{"compound": "Hf2GeSiO8", "space_group": "#82", "system": "-1.5% biaxial strain in the (110) plane", "method": "HSE06@PBE", "computed energy gap [eV]": 6.4}
{"compound": "Be2Zn3Se2Te3", "space_group": "#160", "method": "HSE06", "computed energy gap [eV]": 1.8}
{"compound": "Na2BiSbO6", "space_group": "#146", "system": "-1% biaxial strain in the (0001) plane", "method": "PBE0@PBE", "computed energy gap [eV]": 4.1}
{"compound": "Co6Zn2BN", "space_group": "#123", "method": "AM05", "computed energy gap [eV]": 0.0}
{"compound": "scandium indium nitride ScInN2", "space_group": "#12", "system": "+0.75% shear strain between [001] and [010]", "method": "HSEsol", "computed energy gap [eV]": 2.5}
{"compound": "WTiSi2", "space_group": "Pmc21", "system": "+2% uniaxial strain along [001], other dimensions held", "method": "GGA-PBEsol", "computed energy gap [eV]": 0.0}
{"compound": "MgGeN2", "space_group": "#166", "system": "+0.8% uniaxial strain along [0001]", "method": "GLLB-SC", "computed energy gap [eV]": 4.0, "experimental value": "MgGeN2 (Pna21): band gap = 4.28 eV (film, optical transmittance)"}
{"compound": "Bi2O2Se", "space_group": "#139", "method": "LDA (VWN)", "computed energy gap [eV]": 0.3}
{"compound": "w-BN", "space_group": "#186", "system": "+2.4% biaxial strain in the (0001) plane, other dimensions held", "method": "GW (G₀W₀@PBE)", "computed energy gap [eV]": 6.9, "experimental value": "unstrained BN (phase not stated): band gap = 6.4 eV (300 K, indirect)"}
{"compound": "Li2Cu2TeO6", "space_group": "#12", "method": "PBE0", "computed energy gap [eV]": 4.7}
{"compound": "HgBe3S3Se", "space_group": "#156", "method": "GGA-PBEsol", "computed energy gap [eV]": 1.1}
{"compound": "Tl3NbSe4", "space_group": "I-43m", "method": "revPBE", "computed energy gap [eV]": 2.2}
{"compound": "In3Ga3NAs5", "space_group": "Pm", "system": "+1.6% uniaxial strain along [001], other dimensions held", "method": "GGA-PBEsol", "computed energy gap [eV]": 0.0}
{"compound": "intermetallic NbWAl10", "space_group": "#149", "method": "WC", "computed energy gap [eV]": 0.0}
{"compound": "orthorhombic FeSe2", "method": "GW (G₀W₀@PBE)", "computed energy gap [eV]": 0.7, "experimental value": "band gap = 0.9 eV"}
{"compound": "Te-I", "method": "r2SCAN+rVV10", "computed energy gap [eV]": 0.3, "experimental value": "band gap = 0.33 eV"}
{"compound": "Cs2NaInI6", "space_group": "P4/mmm", "system": "at 0.5 GPa", "method": "PBE+D3(BJ)", "computed energy gap [eV]": 0.0}
{"compound": "PtHg3Se3Te", "space_group": "P4/mmm", "method": "r²SCAN", "computed energy gap [eV]": 0.0}
{"compound": "tungsten sulfide WS2", "space_group": "#194", "system": "-1.5% biaxial strain in the (0001) plane", "method": "GW (G₀W₀@PBE)", "computed energy gap [eV]": 1.4, "experimental value": "unstrained WS2 (layer-type, P63/mmc): band gap = 1.35 eV"}
{"compound": "lead strontium hafnium oxide PbSrHf2O6", "space_group": "#99", "method": "GW (G₀W₀@PBE)", "computed energy gap [eV]": 3.8}
{"compound": "AgY3S3TeSe", "space_group": "P-6", "method": "HSE06@PBE", "computed energy gap [eV]": 2.5}
{"compound": "InAlAsP", "space_group": "#25", "system": "-2% uniaxial strain along [100]", "method": "PBE0@PBE", "computed energy gap [eV]": 2.2}
{"compound": "strontium aluminum niobium oxide Sr2AlNbO6", "space_group": "#123", "method": "GGA-PBE", "computed energy gap [eV]": 0.5}
{"compound": "SnTi3Se8", "space_group": "P-4", "method": "LDA", "computed energy gap [eV]": 0.8}
{"compound": "TiAlP2", "space_group": "P-4m2", "method": "TPSS", "computed energy gap [eV]": 0.0}
{"compound": "GeSi7", "space_group": "#6", "method": "HSE06", "computed energy gap [eV]": 0.9}
{"compound": "zinc-blende ZnSe", "space_group": "F-43m", "method": "HSE06@PBE", "computed energy gap [eV]": 2.4, "experimental value": "band gap = 2.58 eV (sphalerite, at Γ)"}
{"compound": "indium gallium aluminum arsenide InGaAlAs3", "space_group": "#186", "method": "HSE06", "computed energy gap [eV]": 1.0}
{"compound": "D019 Ti3Ga", "space_group": "P63/mmc", "system": "-0.75% uniaxial strain along [11-20]", "method": "WC", "computed energy gap [eV]": 0.0}
{"compound": "BaTiO3", "space_group": "Amm2", "system": "-2.4% biaxial strain in the (001) plane, other dimensions held", "method": "GGA-PBEsol", "computed energy gap [eV]": 2.0, "experimental value": "unstrained BaTiO3 (P4mm): band gap = 3.2 eV"}
{"compound": "MgZnO2", "space_group": "P3m1", "method": "SCAN", "computed energy gap [eV]": 2.1, "experimental value": "Mg0.5Zn0.5O (alloy): band gap = 4.5 eV (film)"}
{"compound": "lead mercury telluride PbHgTe2", "space_group": "#156", "method": "HSE06", "remark": "doubtful: the step to a band edge, which was taken from another method's bands, may not hold here", "computed energy gap [eV]": 0.8}